{"compound": "MgHgTe2", "space_group": "C2/c", "method": "hybrid DFT (HSE06)", "calculated widest gap near the Fermi level [eV]": 2.336, "calculated gap between filled and empty levels [eV]": 2.336}
{"compound": "two-layer pseudowollastonite (CaSiO3)", "space_group": "C2/c", "method": "r²SCAN+rVV10", "calculated widest gap near the Fermi level [eV]": 5.335, "calculated gap between filled and empty levels [eV]": 5.335}
{"compound": "Na2TiTeO6", "space_group": "R3", "system": "F substituting for O (site 2 of 2), 1 in 18", "method": "DSH", "calculated widest gap near the Fermi level [eV]": 2.662, "calculated gap between filled and empty levels [eV]": 2.656, "net spin moment of the cell [μB]": 1, "largest spin moment on one atom [μB]": 0.208}
{"compound": "SrCaNF", "space_group": "R3m", "system": "Br substitutional on F (Br_F), 1 out of 13", "method": "MS2", "calculated widest gap near the Fermi level [eV]": 1.915, "calculated gap between filled and empty levels [eV]": 1.915}
{"compound": "Cu2CdSiS4", "space_group": "Pmn21", "system": "V substituting for Cd, 1 in 4", "method": "DD-RSH-CAM", "calculated widest gap near the Fermi level [eV]": 2.754, "calculated gap between filled and empty levels [eV]": 2.754, "net spin moment of the cell [μB]": 3, "largest spin moment on one atom [μB]": 2.582, "measured": "undoped Cu2CdSiS4 (wurtz-stannite, Pmn21): band gap 2.45 eV (300 K, indirect)"}
{"compound": "AlVO4", "space_group": "F-43m", "system": "P substitutional on O (P_O), 1 out of 16", "method": "DFT (PBEsol)", "calculated widest gap near the Fermi level [eV]": 1.031, "calculated gap between filled and empty levels [eV]": 1.025}
{"compound": "HgIn4P4S", "space_group": "R3m", "system": "Ge substitutional on In (Ge_In) (site 2 of 4), 1 out of 16", "method": "hybrid DFT (HSE06)", "calculated widest gap near the Fermi level [eV]": 0.821, "calculated gap between filled and empty levels [eV]": 0.000}
{"compound": "ZrGe2N4", "space_group": "R3m", "system": "Fe substituting for Ge (3-fold site), 1 in 8", "method": "SCAN0", "calculated widest gap near the Fermi level [eV]": 1.870, "calculated gap between filled and empty levels [eV]": 0.000, "net spin moment of the cell [μB]": 4, "largest spin moment on one atom [μB]": 3.835}
{"compound": "RbHg2InTe4", "space_group": "I222", "method": "DFT (PBEsol)", "calculated widest gap near the Fermi level [eV]": 1.195, "calculated gap between filled and empty levels [eV]": 1.195}
{"compound": "Li2TiF6", "space_group": "P-31m", "system": "O substituting for F, 5.56% O", "method": "hybrid DFT (HSE06)", "remark": "doubtful", "calculated widest gap near the Fermi level [eV]": 3.569}
{"compound": "wolframite-type ScNbO4", "method": "LC-ωPBE", "calculated widest gap near the Fermi level [eV]": 10.82, "calculated gap between filled and empty levels [eV]": 10.82, "measured": "optical gap 4.8 eV (from a fit with excitons, not a Tauc plot, at room temperature, by diffuse reflectance, on a powder)"}
{"compound": "AgIn5S4Se4", "space_group": "P-42m", "system": "Zr substitutional on In (Zr_In) (next to 2 S and 2 Se), 1 out of 10", "method": "hybrid DFT (HSE06)", "remark": "doubtful: a missing or small moment may come from starting with too little spin, or none", "calculated widest gap near the Fermi level [eV]": 1.083}
{"compound": "Ba6Ge2O", "space_group": "P2_1/c", "system": "F substitutional on O (F_O), 1 out of 4", "method": "hybrid DFT (HSE06)", "remark": "doubtful", "calculated widest gap near the Fermi level [eV]": 0.293, "calculated gap between filled and empty levels [eV]": 0.000}
{"compound": "ordered AlSb0.75P0.25", "space_group": "P-43m", "method": "r²SCAN50", "calculated widest gap near the Fermi level [eV]": 3.420, "calculated gap between filled and empty levels [eV]": 3.420}
{"compound": "Ga3NP2", "space_group": "R3", "method": "PBE0", "calculated widest gap near the Fermi level [eV]": 1.029, "calculated gap between filled and empty levels [eV]": 1.029}
{"compound": "Sn3S5Se", "system": "Bi substitutional on S (Bi_S) (site 2 of 2) in a sheet, 1 out of 20", "method": "HISS", "remark": "doubtful: differences from other cells or methods may come from unequal k-meshes, smearings or other settings", "calculated widest gap near the Fermi level [eV]": 0.687, "calculated gap between filled and empty levels [eV]": 0.486}